Calculated properties

Within PBEsol, the (0001) surface of V2InN (space group P63/mmc) is found to have a work function of 4.32 eV. Interstitial Br in Tm2TiO5 (space group Pnma) was studied in the study of a defect in HSE06 (with r2SCAN's lattice and size correction) (remark: 4f levels left out), where its defect's donor level by HSE06, below the conduction-band bottom equals 3.63 eV, its defect's acceptor level by HSE06, above the valence-band top equals 1.64 eV and its defect's deepest level by HSE06, from the nearer band edge equals 1.64 eV. a (100)-oriented BaMg₁₁ surface (space group I4₁/amd, No. 141) was studied in r2SCAN, where its surface energy equals 0.73 J/m². Ba7CaW8O32 (space group I-4) was studied in B3LYP, where its theoretical band gap equals 6.52 eV. Pt9Ag17Ge (space group R3m) was studied in r2SCAN, where its theoretical band gap equals 0.00 eV. Within r2SCAN, OsV₂W (space group Fm-3m, No. 225) is found to have a density of 14.19 g/cm³, an energy above competing phases of 20 meV/atom, a cohesive energy of 6.66 eV/atom and a states at Fermi level of 0.46 per eV per atom. Within HSE06, Ca₇NaO₁₆V₈ (space group C2/m, No. 12) is found to have a volume of 11.4 Å³ per atom. CuGa₂Y (space group Cmmm, No. 65) was studied in HSE06, where its theoretical band gap equals 0.00 eV. Sc2V2C3 (space group C2/m) was studied in r2SCAN+rVV10, where its bulk modulus equals 174 GPa. B₂ClLaO₄ (space group P-1, No. 2) was studied in an estimate of Ce³⁺'s light (r2SCAN+U ΔSCF and a learned potential's force constants, scaled to measurement), where its estimated energy of Ce³⁺'s 5d-4f emission equals 4.12 eV. Within r2SCAN, La₉Ni₅O₁₉ (space group Pmma, No. 51) is found to have a largest atomic moment of 1.47 μB, a magnetisation of 0.00 T, a size of the spin polarisation at Fermi level of 0.00 % and a lead of parallel spins over the best other order of -74 meV per magnetic atom. a (01-18)-oriented Mo₂Ta₃ surface (space group R-3m, No. 166) was studied in r2SCAN, where its surface energy equals 2.96 J/m². Within py-sc-fermi, on r2SCAN's energies with HSE06's band edges, OSZn₂ (space group I-42d, No. 122) is found to have a Fermi level at 300 K, above the valence-band top of 0.85 eV, a log10 of the free holes per cm³ at 300 K of 5.3 and a log10 of the dissolved acceptor atoms per cm³ of 14.7. Within r2SCAN, OSi₂Sr₆ (space group P2₁/c, No. 14) is found to have a largest atomic moment of 0.03 μB and a magnetisation of 0.00 T. Within r2SCAN, Cr₄InSe₈ (space group F-43m, No. 216) is found to have a volume of 22.9 Å³ per atom. PbSb4Te7 (space group P-3m1) was studied in vdW-DF3-opt2, where its net magnetic moment equals 0.00 μB per atom. ordered Cd₀.₅Zn₀.₅S (space group P-4m2, No. 115) was studied in a hybrid's calculation of manganese's light (HSE06 ΔSCF on r2SCAN+U's structure, scaled to measurement), where its energy of Mn²⁺'s emission equals 2.176 eV. Within band alignment in G0W0 (on r2SCAN's bands), the (110) surface of Pb3TiO6 (space group C2/m) is found to have an ionisation energy by G0W0 at the most stable face of 5.47 eV and an electron affinity by G0W0 of 3.22 eV. MoN₄Ti₄ (space group I4/m, No. 87) was studied in r2SCAN, where its density equals 6.10 g/cm³, its energy above competing phases equals 98 meV/atom, its cohesive energy equals 6.46 eV/atom and its states at Fermi level equals 0.29 per eV per atom. Within r2SCAN, GeLiZn (space group P-6m2, No. 187) is found to have a volume of 16.1 Å³ per atom. Experiment gives it a volume of 16.49 Å³/atom (diffraction). Within HSE06, O₃PaRb (space group Pm-3m, No. 221) is found to have a theoretical least direct gap of 5.23 eV. Zn2C8O8N12H20ICl3 (space group P1) was studied in HSE06+D3, where its theoretical least direct gap equals 5.42 eV, its theoretical band gap with spin-orbit coupling equals 5.13 eV, its density equals 2.22 g/cm³ and its energy above competing phases equals 24 meV/atom. The (010) surface of Na2CdSnS4 (space group Pmn21) was studied in r2SCAN, where its surface energy equals 0.23 J/m². Within r2SCANh, Ag₁₆Cu₇KP₈S₃₂ (space group I-4, No. 82) is found to have a net magnetic moment of 0.00 μB per atom. β-gallium sesquioxide (space group C2/m, No. 12) was studied in DD-r2SCANH with spin-orbit coupling, where its excess of the least direct gap over the band gap by DD-r2SCANH equals 0.00 eV. Within HSE06, La₂O₅Sr₂ (space group Cmce, No. 64) is found to have a theoretical band gap of 4.95 eV. SrSnS3 (space group Pnma) was studied in r2SCAN+rVV10, where its density equals 4.45 g/cm³, its energy above competing phases equals -23 meV/atom and its cohesive energy equals 4.27 eV/atom. Within r2SCAN+rVV10, Br₁₂La₇Te (space group R-3, No. 148) is found to have a net magnetic moment of 0.00 μB per atom. Within r2SCAN+rVV10, MoSi2-type Ti2Zn (space group I4/mmm) is found to have an elongation of the equilibrium shape of 1, a flatness of the equilibrium shape of 1.07, a share of the equilibrium shape on its main form of face of 29 %, a mean surface energy of the equilibrium shape of 2.269 J/m², a formation energy of a 5 nm particle of 0.099 eV per atom and a sphericity of the equilibrium shape of 0.97. The Asᵢ defect in realgar (arsenic monosulfide) (space group P2₁/c, No. 14) was studied in the study of a defect in HSE06 (with r2SCAN+rVV10's lattice and size correction), where its defect's donor level by HSE06, below the conduction-band bottom equals 1.57 eV, its defect's acceptor level by HSE06, above the valence-band top equals 1.17 eV and its defect's deepest level by HSE06, from the nearer band edge equals 1.17 eV. Ag₅Au₄Zn₂ (space group C2/m, No. 12) was studied in r2SCAN, where its bulk modulus equals 123 GPa. CaPbCl4 (space group C2/m) was studied in HSE06+D3, where its formation energy equals -1.97 eV per atom.